crystal; symmetry; case; theory; remark; net magnetic moment [μB/atom]; lab value
LiCo2O4; P2/m; -0.75% uniaxial strain along [010]; DFT (PBE); doubtful; 0.1; -
barium monoferrite (BaFe2S4); I4/m; -1% uniaxial strain along [100]; DFT (PBE); -; 0.0; -
TiVO4; Pmn2_1; -; SCAN; -; 0.2; -
TiYO3; P3m1; at 10 GPa; r2SCAN meta-GGA; -; 0.2; TiYO3 (orthorhombic GdFeO3-type perovskite, Pnma) at ambient pressure: saturation moment per atom 0.168 μB (single crystal, 5 K, SQUID magnetometry)
L12 Ni3Pt; Pm-3m; -; DFT (PBE); -; 0.6; "saturation moment per atom 0.38 μB (Cu3Au type (L1_2), ordered, annealed, ordered; extrapolated to 0 K)"
VPtSSe3; P3m1; +0.8% biaxial strain in the (0001) plane; PBE+D3(BJ); -; 0.2; -
CsK2V8O17; Cm; -; PBE+U; -; 0.3; -
Pd3Fe; Fm-3m; -; vdW-DF; -; 1.0; Pd3Fe (Cu3Au type, Pm-3m): saturation moment per atom 1.09 μB (0 K, ordered state)
CeNi5; P6/mmm; at 12 GPa, started as P6/mmm; r2SCAN meta-GGA; -; 0.2; -
MnTiO3; R3c; at 8 GPa; TPSS; -; 0.0; -
TiAlI6; R3; on the lattice of TiCrI6; DFT-LDA; -; 0.1; -
Co6PtPd; P4/mmm; on the lattice of Co6PtNi; DFT (PBEsol); -; 1.3; -
MnNBr; Cmmm; at 6 GPa; DFT (PBE); -; 0.9; -
Bi2RuFeO6; R3; -3.6% biaxial strain in the (0001) plane, other dimensions held; DFT (PBEsol); -; 0.4; -
K2LiMnF6; Fm-3m; -; DFT (PBE); -; 0.4; -
ScMn6Sn6; P6/mmm; spins ferromagnetic; DFT (PBE); -; 1.0; -
Mn6AlSi; Pm-3; on the lattice of Mo6AlSi; r2SCAN meta-GGA; -; 2.8; -
CdNiCl4; C2/m; +1.2% uniaxial strain along [010]; DFT-LDA; -; 0.3; -
MnTiO2Br2; Pmm2; -1% biaxial strain in the (001) plane; r2SCAN meta-GGA; -; 0.8; -
TiNiCuAl; P4mm; -; DFT (PBE); -; 0.2; -
MnFeCo6; P4/mmm; +1.6% biaxial strain in the (110) plane, other dimensions held; DFT (PBE); doubtful; 1.0; -
Ce3TaO6Cl3; P6_3/m; +0.8% biaxial strain in the (0001) plane; DFT (PBEsol); -; 0.2; -
BiRuO3; Pm-3m; -; r2SCAN meta-GGA; -; 0.2; -
RuCoSnAl; P4mm; -2% biaxial strain in the (001) plane; DFT (PBE); -; 0.1; -